Simulation summary

NaInO₂ (space group R3̄m); r²SCAN; shear modulus of elasticity: 64 GPa; Young's modulus of elasticity: 159 GPa
CeCo12B6 (space group R-3m); r²SCAN; shear modulus of elasticity: 126.4 GPa; Young's modulus of elasticity: 319 GPa
Li₂ZrF₆ (space group C2/c); r²SCAN; shear modulus of elasticity: 39 GPa; Young's modulus of elasticity: 100 GPa
TbSc₄S₅ (space group I4/m); r²SCAN; shear modulus of elasticity: 55 GPa; Young's modulus of elasticity: 141 GPa
hexagonal K₂GeF₆ (space group P6₃mc); r²SCAN; shear modulus of elasticity: 15 GPa; Young's modulus of elasticity: 39 GPa
Na₃LaS₃ (space group I4₁32); r²SCAN; shear modulus of elasticity: 13.8 GPa; Young's modulus of elasticity: 34.3 GPa
NaAlI₄ (space group I4̄); r²SCAN+rVV10; shear modulus of elasticity: 1.6 GPa; Young's modulus of elasticity: 4.4 GPa
LaOS (space group Cmce); r²SCAN; shear modulus of elasticity: 43 GPa; Young's modulus of elasticity: 111 GPa
ThFe₂B₆ (space group Immm), spin polarization neglected; r²SCAN; shear modulus of elasticity: 195 GPa; Young's modulus of elasticity: 467 GPa
HgCl₂·H₂O (space group P2₁); r²SCAN+rVV10; shear modulus of elasticity: 4 GPa; Young's modulus of elasticity: 12 GPa
Yb₂InGe₂ (space group P4/mbm); r²SCAN; shear modulus of elasticity: 41 GPa; Young's modulus of elasticity: 100 GPa
YPd₂Cd (space group Fm3̄m); r²SCAN; shear modulus of elasticity: 26 GPa; Young's modulus of elasticity: 72 GPa
K₃Ta₃O₆(BO₃)₂ (space group P6̄2m); r²SCAN; shear modulus of elasticity: 65 GPa; Young's modulus of elasticity: 172 GPa
Dy₅S₇ (space group C2/m); r²SCAN; shear modulus of elasticity: 43 GPa; Young's modulus of elasticity: 109 GPa
ScCuCd (space group P-62m); GGA-PBEsol; shear modulus of elasticity: 31 GPa; Young's modulus of elasticity: 84 GPa
BaSm₂O₄ (space group Pnma); r²SCAN; shear modulus of elasticity: 56 GPa; Young's modulus of elasticity: 143 GPa
KLa₅Ti₅O₁₈ (space group R3); r²SCAN; shear modulus of elasticity: 83 GPa; Young's modulus of elasticity: 214 GPa
Sr2ScTaO6 (space group P21/c); r²SCAN; shear modulus of elasticity: 91 GPa; Young's modulus of elasticity: 231 GPa
SrLa₄Ti₄O₁₅ (space group P321); GGA-PBEsol; shear modulus of elasticity: 70 GPa; Young's modulus of elasticity: 184 GPa
GdCo₄B₄ (space group P4₂/n); r²SCAN; shear modulus of elasticity: 123.4 GPa; Young's modulus of elasticity: 313 GPa
L10 CoPt (space group P4/mmm); r²SCAN; shear modulus of elasticity: 98 GPa; Young's modulus of elasticity: 258 GPa; vs measured: CoPt (phase not stated): Young's modulus = 196.13 GPa (tempered after quenching, partly ordered)
V3O6(PO4) (space group P-4); r²SCAN+rVV10; shear modulus of elasticity: 43.2 GPa; Young's modulus of elasticity: 99.9 GPa
NaPd2In (space group Cmmm), no spin; r²SCAN; shear modulus of elasticity: 32.5 GPa; Young's modulus of elasticity: 87.6 GPa
BiNbO4 (space group C2/c); r²SCAN; shear modulus of elasticity: 65.4 GPa; Young's modulus of elasticity: 164 GPa
CuAu2NbS4 (space group P-42m); r²SCAN; shear modulus of elasticity: 22 GPa; Young's modulus of elasticity: 56 GPa
URu₃C (space group Pm3̄m); GGA-PBEsol; shear modulus of elasticity: 77 GPa; Young's modulus of elasticity: 212 GPa
MgCu₄P₂ (space group P4₂/mnm); r²SCAN; shear modulus of elasticity: 47 GPa; Young's modulus of elasticity: 124 GPa
LiH (space group P6₃/mmc); r²SCAN; shear modulus of elasticity: 22.2 GPa; Young's modulus of elasticity: 53.4 GPa; vs measured: LiH (Fm-3m): shear modulus = 36 GPa (isotropic average of measured elastic constants), Young's modulus = 78.1 GPa (polycrystal, 298 K, 6Li isotope, ultrasound)